DFT results

When SnSi$_5$ [I$\bar{4}$m2] is calculated with r²SCAN, the lattice constant a is 3.971 Å, the lattice constant c is 16.94 Å, the density is 3.223 g/cm³, the mean distance to the nearest neighbour is 2.408 Å, the shortest distance from Si to its first shell of neighbours is 2.378 Å and the longest distance from Si to its first shell of neighbours is 2.549 Å.
We ran HSE06 on β-PbF$_2$ and found that its lattice constant a is 5.952 Å, its density is 7.722 g/cm³, its mean distance to the nearest neighbour is 2.577 Å and its mean distance from Pb to its 8 nearest neighbours is 2.577 Å. In the lab, PbF2 (Fm-3m) shows a = 5.94 Å and a density of 7.79 g/cm³ (fluorite, 300 K, X-ray density).